First-principles data

ZrMoN2 [P312], on the lattice of TiMoN2 by r2SCAN meta-GGA → electronic density of states near the Fermi level (within about 0.4 eV) 0.276 states/eV per atom
LaYSc₂Au₄Ga₄ [C2/m] by DFT-LDA → electronic density of states near the Fermi level (within about 0.4 eV) 0.564 states/eV per atom
Nb3V3Ir2 [R32] by DFT-LDA → electronic density of states near the Fermi level (within about 0.4 eV) 0.849 states/eV per atom, energy relative to the composition-weighted average of Nb₃Ir and V₃Ir in their Pm-3n forms 40.84 meV/atom
V₂CrMoPt₈ [Fmmm] by DFT (PBEsol) (remark: not the ground state) → electronic density of states near the Fermi level (within about 0.4 eV) 0.726 states/eV per atom, electron spin polarization in an energy window around EF 10.47 %, polycrystalline shear modulus in the Voigt-Reuss-Hill approximation 138.7 GPa, Young's modulus (Voigt–Reuss–Hill average) 356.9 GPa, frequency of the highest optical mode at Γ in the computed cell 239.0 cm⁻¹, maximum spin magnetic moment on a single atom 1.526 Bohr magnetons
Ta2PdSi2 [Immm] by HISS → electronic density of states near the Fermi level (within about 0.4 eV) 0.209 states/eV per atom
MnTiNbAu [Cmm2] by DFT (PBEsol) → electronic density of states near the Fermi level (within about 0.4 eV) 0.848 states/eV per atom, electron spin polarization in an energy window around EF -23.17 %, maximum spin magnetic moment on a single atom 2.624 Bohr magnetons
Gd2Co2Si3Ge3 [C2] by PBEsol+SOC → electronic density of states near the Fermi level (within about 0.4 eV) 0.435 states/eV per atom, maximum spin magnetic moment on a single atom 6.692 Bohr magnetons, maximum absolute site-resolved orbital moment m_orb 0.080 Bohr magnetons
Sr2Zn4AlInSi2 [C2] by DFT (PBEsol) → electronic density of states near the Fermi level (within about 0.4 eV) 0.239 states/eV per atom, polycrystalline shear modulus in the Voigt-Reuss-Hill approximation 48.47 GPa, Young's modulus (Voigt–Reuss–Hill average) 116.4 GPa, frequency of the highest optical mode at Γ in the computed cell 336.9 cm⁻¹, energy relative to the composition-weighted average of SrZn₂AlSi and SrZn₂InSi in their Imm2 forms 0.434 meV/atom, Poisson's ratio νH in the Hill approximation 0.201
Ti₂AlN [C2/m] by DFT-LDA → electronic density of states near the Fermi level (within about 0.4 eV) 0.505 states/eV per atom
In₇N₃As₃Sb [Imm2], uniaxially strained by -2.4% along [001], zero transverse strain by rMS-RPBEl → electronic density of states near the Fermi level (within about 0.4 eV) 0.135 states/eV per atom
CoNiGaHg [Pmmm] by HSE06 hybrid DFT → electronic density of states near the Fermi level (within about 0.4 eV) 0.370 states/eV per atom, frequency of the highest optical mode at Γ in the computed cell 256.4 cm⁻¹
FeGe₂ (iron digermanide) [Fmmm] by r2SCAN meta-GGA → electronic density of states near the Fermi level (within about 0.4 eV) 0.314 states/eV per atom, frequency of the highest optical mode at Γ in the computed cell 308.6 cm⁻¹, maximum spin magnetic moment on a single atom 2.060 Bohr magnetons [experimental value: FeGe2 (tetragonal Al2Cu type, I4/mcm): ordered moment = 1.2 μB (for Fe)]
SrMgAg₂AlIn [C2/m] by AM05 → electronic density of states near the Fermi level (within about 0.4 eV) 0.416 states/eV per atom
ZrSe [Cmcm] by DFT-LDA → electronic density of states near the Fermi level (within about 0.4 eV) 0.377 states/eV per atom, ΔE (vs. P-6m2 phase) 62.59 meV/atom
LaTi₂CoIr [Cmcm] by optPBE-vdW → electronic density of states near the Fermi level (within about 0.4 eV) 0.924 states/eV per atom, frequency of the highest optical mode at Γ in the computed cell 306.1 cm⁻¹
HfZrSc₂Ga₄Sb₄ [I4mm] by rSCAN → electronic density of states near the Fermi level (within about 0.4 eV) 0.479 states/eV per atom